AlN in Fm-3m, at 10 GPa | MEAM (force field) | K_0: 328 GPa [measured: AlN (Fm-3m) at ambient pressure: bulk modulus = 304 GPa (shock compression equation of state)]
ordered SnS0.5Se0.5 in R-3m, in the Pb2SSe lattice | GGA-PBE (remark: without LO-TO splitting) | ω_max(Γ): 159 cm⁻¹
2H-WSe2, -1.2% isotropic strain within the (0001) plane | PET-OMAD-S+D3(BJ) (machine-learned potential) | atomic volume: 18.5 Å^3/atom [measured: unstrained WSe2 (P63/mmc): volume = 20.15 Å³/atom (diffraction)]
SnSi4 in Cm, +0.5% biaxial strain in the (010) plane | WC | theoretical minimum direct energy gap: 0.430 eV
delta-WN in P-6m2 | GGA-PBE | lowest optical phonon frequency at Γ (imaginary shown as negative): 450.8 cm⁻¹
MgHfS3 in P4mm | GGA-PBEsol | theoretical E_gap: 0.62 eV
AgP2 in P21/c | PBEsol+D3 | harmonic mean of the directional hole effective masses: 0.294 m_0
Ba2SrZr2SnO9 in P3m1, +2% isotropic strain within the (0001) plane | MACE-MPA-0 (machine-learned potential) | atomic volume: 15.3 Å^3/atom